α-Ge3N4, +0.5% biaxial strain in the (0001) plane by DFT-LDA (remark: without LO-TO splitting) -> maximum zone-center phonon frequency (no LO-TO splitting) 891 cm^-1 [measured: unstrained Ge3N4 (Fd-3m): highest zone-centre phonon = 854 cm⁻¹ (polycrystal, Raman)]
rock-salt ScS [Fm-3m] by DFT (PBEsol) (remark: without LO-TO splitting) -> maximum zone-center phonon frequency (no LO-TO splitting) 326 cm^-1
AlB2-type HfB2 [No. 191] by PET-OMat-S (machine-learned potential) (remark: without LO-TO splitting) -> maximum zone-center phonon frequency (no LO-TO splitting) 788 cm^-1
LiGaSe2 [No. 187] by PBE+D3(BJ) (remark: without LO-TO splitting) -> maximum zone-center phonon frequency (no LO-TO splitting) 359 cm^-1
InGaS2, free-standing 2D crystal, -0.5% biaxial strain in its plane by MACE-MPA-0 (machine-learned potential) (remark: without LO-TO splitting) -> maximum zone-center phonon frequency (no LO-TO splitting) 304 cm^-1
BaAgBi [P63/mmc], at 1.5 GPa by optB88-vdW (remark: without LO-TO splitting) -> maximum zone-center phonon frequency (no LO-TO splitting) 127 cm^-1
vacancy-ordered double perovskite Cs2SnCl6, -2% biaxial strain in the (001) plane by DFT (PBEsol) (remark: without LO-TO splitting) -> maximum zone-center phonon frequency (no LO-TO splitting) 286 cm^-1 [measured: unstrained Cs2SnCl6 (vacancy-ordered double perovskite, Fm-3m): highest zone-centre phonon = 308 cm⁻¹ (powder, Raman spectroscopy)]
wurtzite BP [No. 186] by GFN1-xTB (tight binding) (remark: without LO-TO splitting) -> maximum zone-center phonon frequency (no LO-TO splitting) 789 cm^-1 [measured: BP (zinc blende, F-43m): highest zone-centre phonon = 794 cm⁻¹ (300 K, Raman scattering)]
SbB5N6 [No. 156] by MACE-MPA-0 (machine-learned potential) (remark: without LO-TO splitting) -> maximum zone-center phonon frequency (no LO-TO splitting) 1180 cm^-1
NbRu [P4/mmm], at 6 GPa by PET-OMat-S (machine-learned potential) (remark: without LO-TO splitting) -> maximum zone-center phonon frequency (no LO-TO splitting) 165 cm^-1
WMoSe4, sheet, +2.25% uniaxial strain in its plane, at right angles to a shortest lattice vector by MACE-MPA-0 (machine-learned potential) (remark: without LO-TO splitting) -> maximum zone-center phonon frequency (no LO-TO splitting) 312 cm^-1
CoCu [P-6m2] by DFT (PBEsol) (remark: without LO-TO splitting) -> maximum zone-center phonon frequency (no LO-TO splitting) 277 cm^-1